Formula; Space group; System; Method; Remark; Result; expt.
AgSO4; Pnma; -; DFT-HSE06; -; theoretical Eg^dir 1.80 eV; -
MgTa₂O₆ (magnesium tantalate); P312, trigonal; -; DFT-HSE06; -; theoretical bandgap 4.97 eV; MgTa2O6 (P42/mnm): band gap 4.28 eV (absorption edge in optical transmission)
Tb6PtBr10; P-1; -; r2SCAN+rVV10; -; "calculated density 6.11 g/cm3; energy above the convex hull of competing phases -15 meV per atom"; -
KNaLa₂O₄; Pmma, orthorhombic; -; DFT-r2SCAN; -; net magnetization 0.00 Bohr magnetons per atom; -
La₂Po₂O₇; Fd3̄m, cubic; -; DFT-r2SCAN; -; theoretical bandgap 2.15 eV; -
La₃Ga₂Se₇; P2₁, monoclinic; (101)-oriented surface, slab: large; the study of adsorption in HSE06 (starting from r2SCAN+rVV10's structures); -; HSE06 adsorption energy of CO -0.38 eV; -
LiTlCa₂O₄; I4/mmm, tetragonal; -; r2SCAN+rVV10; -; "shear elastic modulus 68 GPa; elastic modulus 168 GPa"; -
Zr₃₀Ag₅In₁₂Ga; I422, tetragonal; -; DFT-PBEsol; -; cell volume per atom 21.3 A^3/atom; -
SrGe(BO3)2; R-3; -; r2SCAN+rVV10; -; "shear elastic modulus 64 GPa; elastic modulus 166 GPa"; -
MoIn₂₆P₂₆Cl; R3m, rhombohedral; -; r2SCAN+rVV10; -; "calculated density 4.71 g/cm3; energy above the convex hull of competing phases 93 meV per atom; cohesive energy 3.42 eV atom⁻¹; DOS at EF 0.06 per eV per atom"; -
IrPt₄Cu₉Ga₂; P4/mmm, tetragonal; -; r2SCAN+rVV10; -; cell volume per atom 12.9 A^3/atom; -
HfRe; Pm3̄m, cubic; -; DFT-PBEsol; -; formation energy per atom -0.28 eV atom⁻¹; -
Li₁₆Zn₈Al₁₆Se₃₇S₂; P1, triclinic; -; r2SCAN+rVV10; -; bulk modulus B0 42 GPa; -
KSc₂₄Te₂₇; P6̄2m, hexagonal; -; r2SCAN+rVV10; -; cell volume per atom 27.6 A^3/atom; -
Zn₇Be₂₄GeTe₃₂; R3m, rhombohedral; -; r2SCANh; -; cell volume per atom 24.1 A^3/atom; -
Ta₅ReSi₂; P4̄m2, tetragonal; -; DFT-r2SCAN; -; bulk modulus B0 234 GPa; -
RbBa₂AgHg₂Se₂S₂F₂; C2/m, monoclinic; (010)-oriented surface; DFT-r2SCAN; -; valence band maximum below the vacuum level 2.86 eV; -
TaNi₆Te₂; Cmmm, orthorhombic; -; DFT-r2SCAN; -; bulk modulus B0 116 GPa; -
BiIn3Te2; I4/mmm; -; r2SCAN+rVV10; -; net magnetization 0.00 Bohr magnetons per atom; -
Hf₁₀AuC₈S₃; C2/m, monoclinic; (001)-oriented surface; DFT-r2SCAN; -; surface energy per unit area 0.20 J/m2; -
TiCoNiAl; F4̄3m, cubic; -; DFT-r2SCAN; -; theoretical bandgap 0.00 eV; -
Mg₁₀Sb₂Te₇; C2, monoclinic; -; DFT-HSE06; -; "theoretical Eg^dir 2.56 eV; theoretical band gap with SOC 2.42 eV"; -
RuO₄ (ruthenium tetroxide); C2/c, monoclinic; -; evGW0 from r2SCAN; -; minimum vertical QP gap in eigenvalue-only self-consistent GW with fixed W (evGW0) 5.36 eV; -
h-yttrium indium oxide; -; -; DFT-HSE06; -; "theoretical Eg^dir 3.87 eV; theoretical band gap with SOC 3.57 eV"; band gap 3.8 eV (powder, diffuse reflectance edge)
Fe(NO₃)F; Pna2₁, orthorhombic; -; r2SCAN+U+rVV10; -; formation energy per atom -1.04 eV atom⁻¹; -
Li₆BaCd₂O₆; R3̄, rhombohedral; -; DFT-PBEsol; -; "calculated density 4.97 g/cm3; energy above the convex hull of competing phases 75 meV per atom"; -
Nd₃Ni₇B₂; P6₃/mmc, hexagonal; -; DFT-r2SCAN; -; "calculated density 8.67 g/cm3; energy above the convex hull of competing phases 18 meV per atom; DOS at EF 0.45 per eV per atom"; -
LaYSeS; R3m; -; DFT-PBEsol; -; net magnetization 0.00 Bohr magnetons per atom; -
Co₂Ir₃; C2/m, monoclinic; -; DFT-r2SCAN; -; "calculated density 17.80 g/cm3; energy above the convex hull of competing phases 45 meV per atom; cohesive energy 6.12 eV atom⁻¹; DOS at EF 1.09 per eV per atom"; -
Sc2Hf3GeSe10; P-1; -; DFT-r2SCAN; -; "shear elastic modulus 25 GPa; elastic modulus 61 GPa"; -
NbW₂Se₂S₃Cl; Pm, monoclinic; -; the study of doping limits (r2SCAN+rVV10, against HSE06's band edges); -; "Fermi-level limit for hole doping, measured upward from the top of the valence band -0.70 eV; n-type doping limit below the conduction band minimum 1.27 eV"; -
SrDy₃Si₄; P2₁/m, monoclinic; element: Si, temperature: 1200, vacancies: 2; PET-OMat, by classical dynamics; perhaps an upper limit; log₁₀ Dtr of Si (or upper bound) at 1200 K for a vacancy fraction of 2% on its sublattice (universal-potential MD) -8.05 cm²/s; -